Simulation summary

PET-OMAD-S (machine-learned potential) run on InGa2P3 in P3m1, -1.2% biaxial strain in the (11-20) plane finished: lowest optical phonon at the zone centre (negative if imaginary) = 48.09 cm⁻¹
rSCAN run on PtGe in P213 finished: density of states within about 0.2 eV of the Fermi level = 0.290 states/eV per atom
MACE-MPA-0 (machine-learned potential) run on hexagonal CoCu3 in No. 187 finished: volume = 11.7 Å³ per atom
DFT-PBEsol run on tetragonal CuS in No. 131, +3% uniaxial strain along [110], other dimensions held finished: density of states within about 0.2 eV of the Fermi level = 0.385 states/eV per atom, mean Fermi velocity = 6.370 10⁵ m/s, energy relative to the unstrained cell = 3.658 meV/atom, uniaxial stress, positive in tension = 2.394 GPa
DFT-PBEsol run on BaSr2Ti3O9 in P-3m1 (remark: without LO-TO splitting) finished: highest zone-center phonon frequency = 795 cm⁻¹
DFT-PBE run on LaCr2BO6 in R32 (remark: not the ground state) finished: hole mass (harmonic mean over directions) = 2.707 m_e, largest spin moment on one atom = 2.566 μB
DFT-r2SCAN run on monoclinic Hf2Ti2CN3 in No. 8 finished: density of states within about 0.2 eV of the Fermi level = 0.349 states/eV per atom
DFT-PBE run on tetragonal VNbC2 in No. 123 finished: elastic constant C13 = 118.2 GPa, elastic constant C33 = 650.6 GPa, elastic constant C44 = 170.9 GPa, Poisson's ratio (Hill average) = 0.221, longitudinal speed of sound in a polycrystal = 9.140 km/s, transverse speed of sound in a polycrystal = 5.470 km/s
DFT (LDA) run on monoclinic SiCO4 in No. 4 finished: volume = 9.9 Å³ per atom
DFT-PBEsol run on Ba2ZrPbO6 in Fm-3m, +2% biaxial strain in the (111) plane finished: lowest optical phonon at the zone centre (negative if imaginary) = -103.0 cm⁻¹, mean electronic relative permittivity = 5.297, long-wavelength refractive index (mean over directions) = 2.301, birefringence (extraordinary less ordinary index) = -0.027
DFT-PBEsol run on tetragonal NbN in No. 109 (remark: doubtful: the gap is so narrow that the bands may be inverted) finished: mean electron effective mass = 0.47 electron masses
r2SCAN+rVV10 run on rhombohedral NbSe2 in No. 166, on the lattice of NbS2 finished: lowest optical phonon at the zone centre (negative if imaginary) = 159.4 cm⁻¹
vdW-DF-C09 run on tetragonal AgCuSe in No. 129, +0.5% uniaxial strain along [110] (remark: doubtful) finished: density of states within about 0.2 eV of the Fermi level = 0.084 states/eV per atom
LDA+U run on CdCl2-type NiCl2 in No. 166, -4.5% biaxial strain in the (0001) plane finished: net magnetic moment = 0.67 μB per atom
DFT-r2SCAN run on WMo2N3 in Cmc21, at 5 GPa finished: longest distance from N to its first shell of neighbours = 2.188 Å, change in volume = -1.298 %
DFT-PBEsol run on tetragonal Cu2GaScSe4 in No. 82 (remark: doubtful) finished: hole mass (harmonic mean over directions) = 0.811 m_e
DFT-HSE06 run on trigonal ordered Cd0.5Hg0.5S in No. 156 finished: computed band gap = 1.23 eV
GW (G₀W₀@PBE) run on anatase TiO2 in No. 141, +2% biaxial strain in the (001) plane, other dimensions held finished: computed band gap = 3.39 eV [experiment: unstrained TiO2 (anatase, I41/amd): band gap 3.2 eV (bulk)]
DFT (LDA) run on SnSi2C3 in P3m1 finished: density of states within about 0.2 eV of the Fermi level = 0.316 states/eV per atom
HSE06@PBE run on PbSi3C4 in Cm finished: computed smallest direct gap = 2.505 eV
DFT-HSE06 run on antiperovskite Sc3BPb finished: computed band gap = 0.00 eV
DFT-PBEsol run on tetragonal Ni6TlAlN2 in No. 123, +2.25% biaxial strain in the (001) plane, other dimensions held finished: density of states within about 0.2 eV of the Fermi level = 0.627 states/eV per atom, energy relative to the unstrained cell = 15.30 meV/atom, mean in-plane stress, positive in tension = 9.286 GPa
DFT-PBEsol run on hexagonal TaSi2 finished: volume = 14.4 Å³ per atom [experiment: volume 14.47 Å³/atom (diffraction)]
DFT (LDA) run on hexagonal ZrCl3 in No. 193 (remark: doubtful: it includes the strain energy of another functional's geometry) finished: formation energy = -1.99 eV per atom [experiment: ZrCl3 (phase not stated): formation enthalpy -179 kcal/mol (single crystal, 298.15 K)]
DFT-r2SCAN run on Cd7ZnSe8 in P3m1, +1.2% shear strain between [11-20] and [0001] finished: computed smallest direct gap = 1.091 eV
DFT-PBE run on HfO2 in P42/nmc finished: energy relative to the Pca21 structure = 19.42 meV/atom
PET-OMAD-S (machine-learned potential) run on trigonal ordered Sn0.25Si0.75 in No. 156 finished: volume = 23.1 Å³ per atom
SCAN run on V2Al5 in P4/mbm finished: computed band gap = 0.00 eV
MACE-MPA-0 (machine-learned potential) run on orthorhombic PbCoSO in No. 63 finished: volume = 18.0 Å³ per atom
DFT-PBEsol run on tetragonal NbP in No. 109, -0.8% biaxial strain in the (001) plane finished: energy relative to the unstrained cell = 2.412 meV/atom, mean in-plane stress, positive in tension = -3.005 GPa
DFT-PBEsol run on hexagonal Nb6AlSiC4 in No. 187 finished: density = 7.058 g/cm³, mean distance to the nearest neighbour = 2.281 Å, lattice constant a = 3.105 Å, lattice constant c = 18.62 Å, mean distance from the Nb site to its first shell of neighbours = 2.197 Å
DFT-PBE run on tetragonal Sr2RuNbO6 in No. 87 finished: largest spin moment on one atom = 0.582 μB